Computed values

r²SCAN+rVV10 predicts that C₁₆H₂₈N₂NiO₈ (P1̄) has a site moments (N) of 0.05 μB and a site moments (Ni) of 1.61 μB. Measurements on CuSeO3 (P21/c) find an ordered moment of 0.73 μB (for Cu, the larger of two copper sites' moments, at 1.5 K, by neutron diffraction, on a powder and a single crystal). r2SCAN gives perovskite CuSeO3 (Pnma) a site moments (Cu) of 0.66 μB. r²SCAN+rVV10 predicts that Tl₂U₂Se₅ (Cmce) has a site moments (U) of 2.00 μB. r2SCAN predicts that Mn2CoPt9 (P4/mmm) has a site moments (Mn) of 4.07 μB and a site moments (Co) of 2.36 μB. r2SCAN predicts that K₃NpO₂F₅ (I4₁/amd) has a site moments (Np) of 0.80 μB and a site moments (O) of -0.04 μB. r²SCAN+U+rVV10 gives Cs₂KMnI₆ (P3̄m1) a site moments (Mn) of 4.42 μB and a site moments (I) of -0.07 μB. r2SCAN gives Co₅Ni₄Rh (P1) a site moments (Rh) of 0.81 μB. r2SCAN gives FeNiPt₂ (Cmmm) a site moments (Fe) of 3.39 μB, a site moments (Ni) of 0.98 μB and a site moments (Pt) of 0.43 μB. r2SCAN gives Na3Pu3VS8 (R-3m) a site moments (Pu) of 4.52 μB and a site moments (V) of 1.80 μB. r²SCAN+rVV10 predicts that Li₂NpBr₆ (P3̄1m) has a site moments (Np) of 2.96 μB. r2SCAN gives antiperovskite Mn₃InN a site moments (In) of -0.07 μB. r²SCAN+U predicts that Sr₆Cr₂RuO₁₂ (P1̄) has a site moments (Cr) of 1.97 μB and a site moments (Ru) of -1.44 μB.